Simulation summary

When sinoite (Si2N2O) is calculated with PBE, the volume is 12.2 Å^3/atom. Experimentally, it has a volume of 11.70 Å³/atom (diffraction).
We ran PBEsol on ordered SnAs0.75P0.25 (Pm-3m, no. 221) and found that its volume is 22.8 Å^3/atom.
We ran PET-OMat-S (machine-learned potential) on ordered Ga0.5Al0.5N (P3m1, no. 156) and found that its volume is 11.2 Å^3/atom.
We ran PBE on ordered EuS0.5Te0.5 (P4/mmm, no. 123) and found that its volume is 30.1 Å^3/atom.
We ran MACE-MPA-0 (machine-learned potential) on HfTiGe2Si2 (F222, no. 22) and found that its volume is 15.9 Å^3/atom.
When wurtzite MgSe is calculated with PBEsol, the volume is 26.2 Å^3/atom.
When NaLi2Sb (P63mc, no. 186) is calculated with LDA, the volume is 21.5 Å^3/atom.
When InP3O9 (Cc) is calculated with MACE-MPA-0+D3(BJ) (machine-learned potential), the volume is 13.4 Å^3/atom. Experiment gives it a volume of 13.12 Å³/atom (diffraction).
When W2GeSi3 (Cmmm) is calculated with PBEsol, the volume is 13.8 Å^3/atom.
When ordered CdS0.75Se0.25 (Cm, no. 8) is calculated with PET-OMAD-S (machine-learned potential), the volume is 25.6 Å^3/atom.
We ran PBEsol on YGaPb (P-62m, no. 189) and found that its volume is 23.9 Å^3/atom.
We ran PBEsol on FeCoPd (P3m1, no. 156) and found that its volume is 12.4 Å^3/atom.